First-principles data

formula	symmetry	case	functional	remark	result	observed
DyFeO3	Pnma	-	LDA	4f moments left out	spin moment of Fe 0.80 μB	-
TbMnO₃	Pnma	structure optimized with r2SCAN+U	r²SCAN+U with independent particles and r²SCAN+U's gap	-	electronic permittivity 6.08	electronic permittivity = 5.5 (orthorhombic perovskite, single crystal, along b, fit to infrared reflectivity)
CoSb₃	Im3̄	-	r²SCAN+D3	-	longitudinal speed of sound 4.93 km/s; transverse speed of sound 2.97 km/s; Debye temperature 344 K	longitudinal speed of sound = 4.59 km/s (skutterudite, 298 K, 99.5% dense), transverse speed of sound = 2.83 km/s (skutterudite, 298 K, 99% dense), Debye temperature = 307 K (skutterudite, 298 K, from elastic constants, 99.5% dense)
CoGa2O4	Imma	-	r²SCAN+rVV10	-	cohesive energy 5.08 eV per atom	-
B11 TiAg	P4/nmm	-	RPBE	-	formation energy -0.06 eV per atom	formation enthalpy = -3.199 kJ/mol (powder, direct synthesis calorimetry)
Re₂P	Pnma	-	BLYP	-	bulk modulus 249 GPa	bulk modulus = 304 GPa (powder)
KCl	-	-	optB86b-vdW	-	formation energy -2.17 eV per atom	formation enthalpy = -436.5 kJ/mol (298 K)
B2 ZrIr	-	-	MACE-MPA-0 (a learned potential that was trained on PBE), at its own relaxed structure and not DFT's	-	formation energy -0.76 eV per atom	-
orthorhombic SiSe₂	Ibam	cell and ions relaxed in r2SCAN+rVV10	mTASK	-	calculated band gap 3.29 eV	SiSe2 (phase not stated): band gap = 2.4 eV
BaMn₂Sb₂	I4/mmm	-	BEEF-vdW	-	spin moment of Mn 3.93 μB	ordered moment = 3.83 μB (for Mn, at 6 K, by neutron diffraction, on a single crystal)
CsCdInTe3	C2/c	-	r2SCAN	-	lattice constant a 12.728 Å; lattice constant b 12.728 Å; lattice constant c 24.768 Å; cell angle β 97.37 degrees	-
rhombohedral PrAlO₃	-	-	HSE06	-	volume 10.7 Å³ per atom	volume = 10.78 Å³/atom (diffraction)
BaNd2ZnO5	I4/mcm	-	BLYP	-	static dielectric constant 37.5	static permittivity = 22.6 (ceramic, at 8.9 GHz)
CsErZnSe3	Cmcm	-	vdW-DF2	4f levels left out	calculated band gap 1.86 eV	optical gap = 2.56 eV (for the face normal to the 10.9 Å axis, at an unstated temperature, by optical absorption, on a single crystal)
wurtzite ZnS	P6₃mc	-	revPBE+D3	-	bulk modulus 78 GPa	bulk modulus = 76 GPa (single crystal)
ScRh3	Pm-3m	-	HSE06+D3	-	volume 14.0 Å³ per atom	volume = 14.93 Å³/atom (diffraction)